Computed values

r²SCAN+D3(BJ) predicts that a carbon atom occupying a nitrogen lattice site in orthorhombic In4NP2As [Pmm2] (1 out of 4) has a D(E) averaged from about 0.4 eV below to about 0.4 eV above EF of 0.166 states/eV per atom.
HSE06 predicts that Au substituting for Cu in Y2Rh3Cu [R-3m] (25% Au) has a D(E) averaged from about 0.4 eV below to about 0.4 eV above EF of 0.565 states/eV per atom.
r²SCAN+D3(BJ) gives a platinum atom occupying a tin lattice site in berndtite (SnS2) [P-3m1] (1 out of 9) a calculated largest Eg near the Fermi energy of 1.874 eV and a calculated HOMO-LUMO energy gap ΔEHL of 1.874 eV. Experiment gives SnS2 (P-3m1) a band gap of 2.28 eV (single crystal, p-type, halogen-free vapor transport, 5% excess sulfur).
HSE06 gives the (311) surface plane of L12 GaFe3 (6.5 Å thick) a net spin moment of 2.14 μB per atom.
sX-LDA gives a neutral native silicon interstitial in hexagonal PtY3Mg3Si2 [P-62m] (27-atom host supercell) a D(E) averaged from about 0.4 eV below to about 0.4 eV above EF of 0.358 states/eV per atom.
r²SCAN gives the (100) surface plane of orthorhombic NaIO3 [Pnma] (9.6 Å thick) an electron affinity (EA) of 3.23 eV.
HSE06 predicts that O3-CrLiO2 (remark: not the ground state) has a calculated largest Eg near the Fermi energy of 4.153 eV, a calculated HOMO-LUMO energy gap ΔEHL of 4.153 eV and a largest atomic spin magnetic moment of 2.875 Bohr magnetons. As measured, CrLiO2 (R-3m) has an ordered moment of 2.68 μB (for Cr, give or take 0.13).
HSE06 predicts that monoclinic AlIn2F6 [C2/m] has a D(E) averaged from about 0.2 eV below to about 0.2 eV above EF of 0.046 states/eV per atom.
r²SCAN gives ScPdAg [Cmcm] a unit-cell parameter a of 3.502 Å, a b-axis length of 13.87 Å and a c-axis lattice parameter of 4.326 Å.
r²SCAN gives a silver atom occupying a platinum lattice site in trigonal Ga2ZnPt2 [P-3m1] (with 16.7% silver) a unit-cell parameter a of 4.283 Å, a c-axis lattice parameter of 5.175 Å, a ⟨d⟩ from the doped site to its 11 NNs of 2.781 Å and a relative change in mean atomic volume of 1.772 %.
PBEsol+D3(BJ) gives trigonal ZnCaO2 [P3_121] a directionally averaged hole effective mass (harmonic mean) of 3.029 m0.
LDA gives tetragonal CoTl3Cl5 [I4/mcm] a largest atomic spin magnetic moment of 2.378 Bohr magnetons.
v2-sregTM predicts that the (100) surface plane of monoclinic Ti2Te [C2/m] (14.1 Å thick) has a D(E) averaged from about 0.2 eV below to about 0.2 eV above EF of 0.959 states/eV per atom.
SCAN predicts that Hf3B2 [P4/mbm] (remark: doubtful: it includes the strain energy of another functional's geometry) has a heat of formation of -0.47 eV per atom.
r²SCAN gives a magnesium atom occupying a zinc lattice site in LiNbO3-type SnZnO3 [R3c] (1 out of 8) a substitutional energy of -2.82 eV.
HSE06 gives a (001) film of SrIr4Ga2Ge4 (about 9 Å thick (on the ordered crystal's own axes)) a calculated electronic band gap of 0.00 eV.
r²SCAN predicts that a neutral aluminum-site vacancy in monoclinic Al2AgY [C2/m] (vs. pure elements, 36 atoms/cell) has an E_form of 1.80 eV.
HSE06 gives the (010) surface plane of monoclinic SnTl2HgI4 [C2/m] (11.6 Å thick) a calculated lowest direct band-gap energy E_dir of 2.417 eV.
MACE-MPA-0 (machine-learned potential) gives an arsenic atom occupying a germanium lattice site in orthorhombic Ti5Ge2Bi [Fmmm] (1 out of 8) a substitutional energy of -0.58 eV.
HSE06 predicts that the (11-20) surface plane of rhombohedral HfScN2 [R-3m] (6.3 Å thick) (remark: doubtful) has a D(E) averaged from about 0.2 eV below to about 0.2 eV above EF of 0.502 states/eV per atom.
r²SCAN gives monoclinic ordered In0.6Ga0.4P0.4Sb0.6 [C2] a calculated largest Eg near the Fermi energy of 0.515 eV and a calculated HOMO-LUMO energy gap ΔEHL of 0.515 eV.
GAM gives tetragonal TiZr2Si2 [P4/mbm] (remark: doubtful: it includes the strain energy of another functional's geometry) a heat of formation of -1.04 eV per atom.
PET-OMat-S (machine-learned potential) gives tetragonal Al5Ni2Pt2Ru [P4mm] a cell volume per atom of 13.4 Å^3/atom.
HSE06 gives the (010) surface of Ga2Ge2O7 [P21/c] (14.6 Å film) a surface formation energy of 0.99 J/m2.